Calculated properties

We ran r²SCAN on TiMoN2 (space group Pmm2) and found that its bulk modulus B0 is 334 GPa.
We ran PW91 on MgCd3S2Se2 (space group Cm) (-3% biaxial strain in the (001) plane) and found that its hole eff. mass (directional harmonic avg.) is 0.296 m₀, its energy relative to the unstrained structure is 9.594 meV atom⁻¹ and its average in-plane stress (σxx + σyy)/2 (tensile > 0) is -1.864 GPa.
We ran revPBE on VNbC2 (space group P-6m2) (-3% biaxial strain in the (0001) plane) and found that its atomic volume is 9.9 Å³/atom.
When cubic Cs3Sb is calculated with LDA, the hole eff. mass (directional harmonic avg.) is 0.564 m₀.
We ran GGA-PBEsol on CsCl-type CoAl and found that its N(E) within ~0.2 eV of EF is 0.420 states/eV per atom and its average electron speed at the Fermi level is 3.211 10⁵ m/s.
When ZrSi5C5Sn (space group Cm) is calculated with PET-OMat-S (machine-learned potential), the ΔEf is 0.12 eV per atom.
When Na4Cr3FeO8 (space group C2) is calculated with PBE+U, the calculated lowest unoccupied minus highest occupied band energy on the Brillouin-zone sampling grid (can exceed the band gap, 0 if smaller than 0.1 eV) is 2.64 eV.
When K2CaC2O6 (space group R-3m) (-0.5% biaxial strain in the (0001) plane) is calculated with PET-OMAD-S (machine-learned potential), the energy relative to the unstrained structure is 0.284 meV atom⁻¹ and the average in-plane stress (σxx + σyy)/2 (tensile > 0) is -0.682 GPa.
When Cd2TiSnO6 (space group R3) is calculated with r²SCAN, the unit-cell parameter a is 5.387 Å, the c-axis lattice parameter is 14.96 Å, the density is 6.458 g/cm^3, the nearest-neighbor distance averaged over all atoms is 2.029 Å, the distance from oxygen to the closest atom in its first coordination shell is 1.919 Å and the longest O–X distance (X = first-shell neighbor) is 2.402 Å.
When ErCoCuB2 (space group I-4m2) is calculated with MACE-MPA-0 (machine-learned potential), the ΔEf is -0.35 eV per atom.
Experiment gives GeSe (Pnma) a volume of 22.91 Å³/atom (diffraction). We ran r²SCAN on rock-salt GeSe (space group Fm-3m) and found that its atomic volume is 22.2 Å³/atom.
We ran SevenNet-l3i5 (machine-learned potential) on HgCdSeTe (space group Amm2) (remark: doubtful: it relaxed to a cell whose proportions differ from the given one's by over 8%) and found that its ΔEf is -0.23 eV per atom.
When LuYbAl2O6 (space group P-3m1) is calculated with MACE-MPA-0 (machine-learned potential), the bulk modulus B0 is 156 GPa.
When a 2D slab of ZrSiCSn (on the lattice of PbSiCSn) is calculated with RPBE (remark: doubtful), the E_vac − EF is 4.10 eV.
When a 2D slab of ZnBi2Te4 (on the lattice of MnBi2Te4) is calculated with HSE, the IP is 5.35 eV.
When RuNiSi4 (space group R-3m) (at 12 GPa) is calculated with GGA-PBEsol, the N(E) within ~0.2 eV of EF is 0.315 states/eV per atom.
When ZnGePAs (space group R3m) (-1% biaxial strain in the (0001) plane) is calculated with vdW-DF-cx, the calculated energy gap is 0.00 eV.
When CsCl-type RhAl is calculated with GGA-PBE, the atomic volume is 13.5 Å³/atom.
When a 2D slab of SnPbSSe (+0.75% biaxial strain in its plane) is calculated with revPBE, the hole eff. mass (directional harmonic avg.) is 0.209 m₀.
When Ca3MnO4F (space group Cc) is calculated with PBE+U, the unit-cell parameter a is 12.84 Å, the lattice parameter b is 6.443 Å, the c-axis lattice parameter is 6.432 Å and the angle β between the conventional lattice vectors a and c is 117.8 °.
When ZnIn2SiO6 (space group R-3) (+1% biaxial strain in the (0001) plane) is calculated with GGA-PBE, the atomic volume is 11.0 Å³/atom.
When TlSbO2 (space group P4mm) is calculated with MACE-MPA-0+D3(BJ) (machine-learned potential), the ΔEf is -1.20 eV per atom.
When a sheet of GeO is calculated with HSE, the IP is 6.26 eV.
In experiments on MgGeO3 (C2/c), the volume is 10.88 Å³/atom (293 K, diffraction). We ran MACE-MPA-0 (machine-learned potential) on clinoenstatite-type MgGeO3 and found that its atomic volume is 11.3 Å³/atom.
We ran PET-OMat-S (machine-learned potential) on Fe3Pd (space group P-6m2) (remark: without LO-TO splitting) and found that its highest-frequency Γ mode without LO–TO splitting is 278 cm-1.
When NiCoSn2 (space group P6/mmm) is calculated with MACE-MPA-0 (machine-learned potential), the atomic volume is 17.1 Å³/atom.
When MgZnO2 (space group P3m1) (+1% biaxial strain in the (0001) plane) is calculated with GGA-PBE, the hole eff. mass (directional harmonic avg.) is 0.852 m₀, the energy relative to the unstrained structure is 1.540 meV atom⁻¹ and the average in-plane stress (σxx + σyy)/2 (tensile > 0) is 1.929 GPa.
Experimentally, ScAlO3 (perovskite, Pnma) has a density of 4.28 g/cm³. We ran r²SCAN on ScAlO3 (space group C2/c) and found that its unit-cell parameter a is 8.802 Å, its lattice parameter b is 5.143 Å, its c-axis lattice parameter is 5.093 Å, its density is 4.229 g/cm^3, its nearest-neighbor distance averaged over all atoms is 1.908 Å and its angle β between the conventional lattice vectors a and c is 125.2 °.
We ran HSEsol on AgTa3O8 (space group Pmmn) and found that its calculated energy gap is 2.84 eV.
Experiment gives BaTiO3 (P4mm) a volume of 12.86 Å³/atom (diffraction). We ran MS2 on tetragonal perovskite BaTiO3 and found that its atomic volume is 12.8 Å³/atom.
We ran LDA on diamond (C) (-3% uniaxial strain along [001], other dimensions held) and found that its energy relative to the unstrained structure is 17.96 meV atom⁻¹ and its uniaxial tensile stress (negative in compression) is -34.51 GPa.
When Lu3InN4 (space group C2/c) is calculated with PET-MAD-S 1.6 (machine-learned potential), the ΔEf is -1.59 eV per atom.